Simulation summary

Compound & Space group & Case & experimental value & Theory & Remark & Result \\
\hline
MoReTe8W2 & Pm & biaxially strained by -0.8% in the (001) plane & - & PBE+D3(BJ) & - & density of states within about 0.4 eV of the Fermi level 0.373 states/eV per atom; energy relative to the unstrained cell 1.483 meV/atom; mean in-plane stress, positive in tension -1.216 GPa \\
CInTi2 MAX phase & - & biaxially strained by -0.75% in the (11-20) plane & unstrained CInTi2 (P63/mmc): a = 3.134, c = 14.077 Å (polycrystal, X-ray diffraction), density 6.2 g/cm³ (theoretical density from lattice parameters) & PBEsol & - & lattice constant a 3.094 Å; lattice constant c 13.93 Å; density 6.370 g/cm³; mean distance to the nearest neighbour 2.316 Å; shortest distance from C to its first shell of neighbours 2.096 Å; longest distance from C to its first shell of neighbours 2.106 Å \\
LiPdPt6 & P4/mmm & uniaxial strain ∥ [001]: -1% & - & PW91 & - & density of states within about 0.2 eV of the Fermi level 1.056 states/eV per atom \\
CNNb2 & P-3m1 & biaxially strained by +1% in the (0001) plane & - & PBEsol & without LO-TO splitting & highest zone-center phonon frequency 721 cm-1 \\
Hg2Pb2SeTe3 & Pm & - & - & PBEsol & - & mean distance from the Pb site to its 4 nearest neighbours 3.120 Å \\
Mo2S2SeTe & P3m1 & biaxially strained by -1.2% in the (0001) plane & - & PET-OMat-S+D3(BJ) (machine-learned potential) & - & energy relative to the unstrained cell 4.175 meV/atom; mean in-plane stress, positive in tension -2.830 GPa \\
ordered Al1.5Ga0.5O3 & R3 & - & Al1.5Ga0.5O3 (alloy, R-3c): band gap 7.88 eV (film, XPS energy-loss onset) & r²SCAN & - & calculated band gap 5.65 eV \\
BaIn6Zr & P4/mmm & - & - & PBEsol & - & lattice constant a 4.656 Å; lattice constant c 9.336 Å; density 7.527 g/cm³; mean distance to the nearest neighbour 3.194 Å \\